ZrTiGe2Si2 in F222, +0.75% biaxial strain in the (001) plane / PBEsol / computed band-gap energy: 0.0 eV
Fe5Co4Pd in P4/m / PET-OMat-S (machine-learned potential) / incompressibility: 172 GPa
MgZnO2 in Cm, +1.5% uniaxial strain along [100], other dimensions held / PET-OMAD-S (machine-learned potential) / elastic strain energy: 1.472 meV/atom / uniaxial stress σ (positive in tension): 2.660 GPa
CuAuSn8 in C222 / PET-OMat-S (machine-learned potential) / Voigt–Reuss–Hill shear modulus: 10.61 GPa / E_Hill: 29.61 GPa
Al4AsPSb2 in Pm, at 4.5 GPa / CHGNet 0.3.0 (machine-learned potential) / average volume per atom: 24 Å^3/atom
GeSi4 in R3m / PBEsol / average volume per atom: 21 Å^3/atom
Ti2HfMoSi4 in Pmm2, at 4 GPa / PBE / distance from silicon to the furthest atom in its first coordination sphere: 3.004 Å / ΔV/V_0: -3.607 %
ScIrSi3 in I4mm / PBE / average volume per atom: 16 Å^3/atom
AlB7N6P2 in Pm, at 1.5 GPa / PBE+D3(BJ) / distance from aluminum to the furthest atom in its first coordination sphere: 2.694 Å / ΔV/V_0: -4.972 %
purple plague (AuAl2) in Fm-3m / MS2 / average volume per atom: 18 Å^3/atom; vs experimental value: volume 18.00 Å³/atom (diffraction)
SnSTe, two-dimensional structure, on the lattice of MoSTe / r²SCAN (remark: doubtful) / vacuum work function: 5.9 eV
ScGaO3 in C2/m, -2% uniaxial strain along [100] / PBEsol / distance from oxygen to the furthest atom in its first coordination sphere: 2.067 Å / average transverse strain: 0.569 %
InGaAlP3 in P3m1 / LDA / Debye temperature from elastic constants: 402.4 K
TiV2NbO8 in Cmmm, -0.5% uniaxial strain along [100] / PBE / magnetization M: 0.2 μB/atom
In3AlP4 in P-43m, +2.4% biaxial strain in the (001) plane / r2SCAN+D3(BJ)-ATM / hole effective mass (harmonic mean over directions): 0.253 m_0 / elastic strain energy: 8.503 meV/atom / mean in-plane stress σ_∥ (positive = tensile): 2.306 GPa
RhCuAl4 in I422, +3.6% uniaxial strain along [001], other dimensions held / PBEsol / uniaxial stress σ (positive in tension): 6.003 GPa
B2 NiAl in Pm-3m, -2.4% uniaxial strain along [001] / PBEsol / average volume per atom: 12 Å^3/atom; vs experimental value: unstrained NiAl (Pm-3m): volume 11.96 Å³/atom (diffraction)
Li2MnCoAs2 in P-4m2 / PBE (remark: doubtful) / average volume per atom: 15 Å^3/atom
Ti4CP2 in P-62m / BLYP (remark: doubtful: it includes the strain energy of another functional's geometry) / heat of formation: -1.0 eV/atom
CdHg3STe3 in Pmm2 / Stillinger-Weber (force field) (remark: without LO-TO splitting) / highest-frequency Γ mode without LO–TO splitting: 326 1/cm
ZnSnO2 in Imma / PBE / computed E_g^dir: 1.873 eV
Sr2TiCrTe6 in P-3m1 / RPBE / computed band-gap energy: 0.0 eV
InAlTe3 in P6_3/mmc / PET-OMat-S (machine-learned potential) / incompressibility: 40 GPa
NiAl2 in Immm / PBE / lattice parameter a: 3.159 Å / b-axis lattice constant: 3.210 Å / c: 7.997 Å / calculated density: 4.614 g cm⁻³ / average nearest-neighbour interatomic distance: 2.550 Å / min. Ni–1NN distance: 2.584 Å